Computed values

Task: estimate the HSE result for Li<sub>2</sub>TiN<sub>2</sub> in P-3m1.
Answer: theoretical direct gap E<sub>g</sub>,dir 2.586 eV

Q: What does WC give for CsInW<sub>2</sub>O<sub>8</sub> in P-3m1?
A: The theoretical direct gap E<sub>g</sub>,dir is 4.429 eV.

Task: estimate the HISS result for cubic perovskite calcium titanate.
Answer: theoretical direct gap E<sub>g</sub>,dir 4.733 eV
As measured, CaTiO3 (orthorhombic perovskite, Pnma) has a smallest direct gap of 3.5 eV (Gamma-Gamma, approximate).

Q: What does DD-r²SCANH+SOC give for BiAlF6 in R-3?
A: The theoretical direct gap E<sub>g</sub>,dir is 8.971 eV.

Task: estimate the HSE result for BN (boron nitride) in F-43m (-1.2% axial strain in the [001] direction).
Answer: theoretical direct gap E<sub>g</sub>,dir 10.46 eV
When BN (hexagonal (layered), P63/mmc) is measured, the smallest direct gap is 6.42 eV (film, 300 K, photocurrent excitation spectroscopy).

Task: estimate the MN15 result for Ta<sub>2</sub>O<sub>5</sub> (tantalum pentoxide) in Pmmn (ε = +3% along [010], all other strain components zero).
Answer: theoretical direct gap E<sub>g</sub>,dir 5.889 eV
In the lab, unstrained Ta2O5 (Amm2) shows a band gap of 4.0 eV (powder, diffuse reflectance).

Q: What does DSH+SOC give for CsAgBr<sub>2</sub> in P4/nmm?
A: The theoretical direct gap E<sub>g</sub>,dir is 5.231 eV.

Q: What does GGA-PBEsol give for Hf2CN4 in P-3m1?
A: The theoretical direct gap E<sub>g</sub>,dir is 2.656 eV.

Task: estimate the GW (G0W0 from HSE06) result for KCdTlCl6 in P312.
Answer: theoretical direct gap E<sub>g</sub>,dir 5.265 eV

Task: estimate the HISS result for Ra<sub>2</sub>SrCaBr<sub>8</sub> in C2/m (ε = +3% along [010], all other strain components zero).
Answer: theoretical direct gap E<sub>g</sub>,dir 5.731 eV, E(ε) − E(0) 3.621 meV per atom and uniaxial stress (+ tensile, − compressive) 1.030 GPa

Task: estimate the LDA (VWN) result for HfSSe in P-3m1.
Answer: theoretical direct gap E<sub>g</sub>,dir 1.426 eV

Q: What does sX-LDA give for In<sub>3</sub>Al<sub>2</sub>As<sub>5</sub> in Imm2?
A: The theoretical direct gap E<sub>g</sub>,dir is 0.872 eV.